When unstrained SiO2 (P41212) is measured, the highest zone-centre phonon is 1196 cm⁻¹ (powder, infrared spectroscopy). optB88-vdW gives α-cristobalite silicon(IV) oxide in No. 92 (-1.5% uniaxial strain along [001]) (remark: without LO-TO splitting) a highest optical phonon frequency at Γ of 1087 cm-1.

PBEsol gives VMo2N3 in P-3m1 a theoretical band gap Eg of 0.0 eV.

LDA predicts that hexagonal Ba1 N2 Ti1 in No. 187 has a DOS near EF (about ±0.2 eV) of 0.784 states/eV per atom, a mean Fermi velocity ⟨vF⟩ of 2.320 10⁵ m/s, a spin polarisation near the Fermi level of 27.21 % and a largest single-site spin moment (m_max) of 0.450 μB.

PBEsol gives monoclinic Al2 Cd1 Se2 Te2 in No. 5 (+1.5% biaxial strain in the (001) plane) an atomic volume of 29 Å^3/atom.

PBE gives Mg4SiGe in P4/mmm (+3% uniaxial strain along [100]) a min. optical phonon freq. at Γ (imag. as negative) of 127.7 cm-1.

r²SCAN gives cubic Ag7 Nb1 in No. 229 a DOS near EF (about ±0.2 eV) of 1.606 states/eV per atom.

MACE-MPA-0 (machine-learned potential) gives Mg3Ge2O7 in Cmc21 (remark: without LO-TO splitting) a highest optical phonon frequency at Γ of 692 cm-1.

Experiment gives AlN (P63mc) a static permittivity of 8.8 (at 10 GHz). PBEsol gives wurtzite aluminium nitride in No. 186 a total (electronic + ionic) dielectric constant of 9.

SevenNet-l3i5 (machine-learned potential) predicts that tetragonal B1 Li1 S4 Si1 in No. 82 has an atomic volume of 19 Å^3/atom.

r²SCAN predicts that monoclinic C3 Hf8 N3 in No. 12 (+2% biaxial strain in the (001) plane) has a DOS near EF (about ±0.4 eV) of 0.409 states/eV per atom, an energy relative to the unstrained structure of 12.84 meV per atom and an average in-plane normal stress (+ tensile, − compressive) of 7.717 GPa.

AM05 gives a sheet of ScSbTe3 (remark: doubtful) a conduction band minimum below the vacuum level of 3.3 eV.

In experiments on Cd3 Y1 (Fm-3m), the volume is 25.45 Å³/atom (diffraction). PW91 gives cubic Cd3 Y1 in No. 225 an atomic volume of 23 Å^3/atom.

Stillinger-Weber (force field) predicts that CdHg2ZnS4 in Amm2 (+3% biaxial strain in the (100) plane) has an atomic volume of 25 Å^3/atom.

WC predicts that tetragonal Co2 Fe1 Mn1 in No. 99 (remark: doubtful) has a net magnetization of 0.8 μB/atom.

HSE06@PBE gives a 2D sheet of GeS (germanium(II) sulfide) a theoretical Eg (direct) of 1.994 eV.

PET-OMAD-S (machine-learned potential) predicts that TiIrCo2Si4 in Pm (at 12 GPa) has an atomic volume of 12 Å^3/atom.